We ran PET-OMAD-S (machine-learned potential) on monoclinic BaGeS2 in Pm and found that its bulk modulus B is 42 GPa.
We ran OFR2 on rhombohedral Ta3Sb2 in R-3m (fixed Sc3Sb2 cell) and found that its electronic DOS in a window of about ±0.2 eV centered on the Fermi energy is 0.716 states/eV per atom.
We ran r2SCAN on rocksalt magnesium selenide and found that its formation energy from the elements is -1.46 eV/atom. Experiment gives it a formation enthalpy of -272.3 kJ/mol (rocksalt, 298 K).
When VTaNbIr in F-43m (on the lattice of TiTaNbIr) is calculated with r²SCAN+SOC, the electronic DOS in a window of about ±0.2 eV centered on the Fermi energy is 0.464 states/eV per atom.
We ran rVV10 on monoclinic Zr3Se2SH3Cl3 in Cm (remark: doubtful) and found that its me* is 0.87 mₑ.
When HgMg4SSe4 in R3m is calculated with SOGGA, the direction-averaged hole mass mh (harmonic mean) is 0.283 mₑ.
When tetragonal PtNiCu2 in P4/mmm is calculated with LDA, the cell volume per atom is 11.8 Å³/atom.
When trigonal K3HF2 in P-3m1 is calculated with HSE06, the calculated minimum direct band gap is 5.757 eV.
When Ti6CuSn2 in P-62m is calculated with MACE-MPA-0 (machine-learned potential), the cell volume per atom is 17.7 Å³/atom.
We ran HSE06 on AuAlS2 in P2/c (+1.5% uniaxial strain along [001]) and found that its calculated Eg is 1.44 eV.
When monoclinic yttrium(III) oxide in C2/m ([100]–[010] shear strain: +2.25%) is calculated with r2SCAN, the lowest optical-branch frequency at the BZ center (negative for an imaginary mode) is 91.71 cm⁻¹, the direction-averaged optical dielectric constant is 4.036 and the directionally averaged long-wavelength refractive index is 2.009. When unstrained Y2O3 (B, C2/m) is measured, the refractive index is 1.97 (at 589 nm). When unstrained Y2O3 (Ia-3) is measured, the electronic permittivity is 3.7 (from n squared).
When tetragonal Mg3AgZn2 in P4/mmm is calculated with r2SCAN, the crystal density is 4.909 g cm⁻³, the average nearest-neighbor distance is 2.831 Å, the a-axis lattice constant is 3.322 Å, the c lattice constant is 9.547 Å and the average distance from the Ag site to its 8 nearest neighbors is 2.856 Å.
We ran PET-OMat-S (machine-learned potential) on tetragonal strontium molybdate(VI) in I4_1/amd and found that its mean phonon thermal conductivity κph at a temperature of 300 K is 2.689 W m⁻¹ K⁻¹, its phonon thermal conductivity κph in the plane normal to c at room temperature is 2.268 W m⁻¹ K⁻¹, its κL,c(300 K) is 3.531 W m⁻¹ K⁻¹ and its lattice thermal conductivity (κxx + κyy + κzz)/3 at room temperature with one isotope per element is 2.709 W m⁻¹ K⁻¹. Measurements on SrMoO4 (I41/a) find a thermal conductivity of 4.2 W/(m K) (in the basal plane, 300 K). Measurements on SrMoO4 (tetragonal, I41/a) find a thermal conductivity of 4.2 W/(m K) (single crystal, along c, 300 K).
We ran r²SCAN+D3(BJ)-ATM on monoclinic LaYSc2Ge2O10 in C2 (remark: doubtful: it includes the strain energy of another functional's geometry) and found that its ΔH_mix relative to LaScGeO5 (C2/c) and YScGeO5 (C2/c) is 0.250 meV per atom.
We ran SevenNet-l3i5 (machine-learned potential) on rhombohedral BeMg4S3Te2 in R3m and found that its lowest optical-branch frequency at the BZ center (negative for an imaginary mode) is -98.30 cm⁻¹.
We ran PBEsol on MnFe2Co3 in P4/mmm (-2.4% biaxial strain in the (110) plane) and found that its lowest optical-branch frequency at the BZ center (negative for an imaginary mode) is 150.6 cm⁻¹.
We ran r2SCAN on trigonal AcCuTeO6 in P312 ([11-20]–[0001] shear strain: +1.2%) and found that its calculated Eg is 1.11 eV.
We ran AM05 on tetragonal TiRhZn in P4mm (remark: doubtful: it includes the strain energy of another functional's geometry) and found that its formation energy from the elements is -0.52 eV/atom.
When monoclinic tin(IV) hydride in C2/c is calculated with PET-OMat-S+D3(BJ) (machine-learned potential), the cell volume per atom is 14.3 Å³/atom.
When tetragonal Na2MgZnAs2 in P-4m2 is calculated with HSE06 (remark: without LO-TO splitting), the top zone-centre optical mode is 287 cm⁻¹.
When XA-type Fe2CoSi is calculated with r2SCAN, the lowest optical-branch frequency at the BZ center (negative for an imaginary mode) is 272.6 cm⁻¹.
When trigonal Ni9CdIn2 in P-3m1 is calculated with MACE-MPA-0 (machine-learned potential), the bulk modulus B is 151 GPa.
We ran HSE06 on tetragonal Ti2Au2Cu2InAl in P-4m2 and found that its cell volume per atom is 15.9 Å³/atom.
When ZnSiAs2 in R3m (-2% biaxial strain in the (11-20) plane) is calculated with SG4, the electronic DOS in a window of about ±0.2 eV centered on the Fermi energy is 0.145 states/eV per atom, the E_strained − E_unstrained is 5.970 meV per atom and the mean biaxial stress (tension positive) is -2.173 GPa.